| Formula | Space group | Theory | Shear modulus [GPa] | Young's modulus [GPa] | experiment |
|---|---|---|---|---|---|
| CuFeO(OH)₂F | P2₁/m, #11 | r2SCAN+U+rVV10 | 30 | 78 | - |
| Th₃SeS₂ | P-3m1, #164 | LDA | 39 | 107 | - |
| CuFeO₂ | R-3, #148 | r2SCAN+U | 14 | 38 | - |
| Nb2V4O9 | P1 | r2SCAN | 86 | 222 | - |
| CoPd₄Cu₃ | Im-3m, #229 | r2SCAN | 54 | 146 | - |
| ScIrSb | F-43m, #216 | r2SCAN | 55.2 | 146 | - |
| YMoO3 | R3c | r2SCAN+U | 61 | 163 | - |
| NaRuO₂F₂ | P-42₁m, #113 | r2SCAN | 30 | 82 | - |
| fcc YH₂ | - | r2SCAN | 58 | 142 | shear modulus 56.6 GPa (polycrystal, resonant ultrasound spectroscopy), Young's modulus 139 GPa (polycrystal, resonant ultrasound spectroscopy) |
| MnTiN2 | P63mc | r2SCAN | 74 | 197 | - |
| CsBiSe₂ | R-3m, #166 | r2SCAN+rVV10 | 20 | 52 | - |
| VSCl | I4₁md, #109 | r2SCAN+rVV10 | 29 | 73 | - |
| ordered Sc₀.₈Ga₀.₂N | I4/m, #87 | r2SCAN | 145 | 355 | - |
| CuFeGaGeO₆ | Cm, #8 | r2SCAN+U+rVV10 | 63 | 166 | - |
| Li6Cu5AuAs2OCl2 | P4/mmm | r2SCAN | 25 | 66 | - |
| Sc₃Hf₄N₈ | C2/m, #12 | r2SCAN | 168 | 403 | - |
| NaMnFeO5 | Cmc21 | r2SCAN | 52 | 128 | - |
| Ti₂CrZnAl₄ | P4/mmm, #123 | PBEsol | 86 | 211 | - |
| VRhBi | F-43m | r2SCAN+rVV10 | 33 | 92 | - |
| SiBr | P-3m1 | r2SCAN | 13 | 32 | - |
| Li₂FeF₄ | Pbam, #55 | r2SCAN+U | 26 | 70 | - |
| CrRhPt₂ | P4/mmm, #123 | r2SCAN | 123 | 315 | - |
| rock-salt TaC | Fm-3m | r2SCAN | 232 | 567 | shear modulus 216 GPa (room-temperature experiment of Brown et al. 1966), Young's modulus 560 GPa |
| SrAg₂Al | Pnma, #62 | r2SCAN | 22.5 | 59 | - |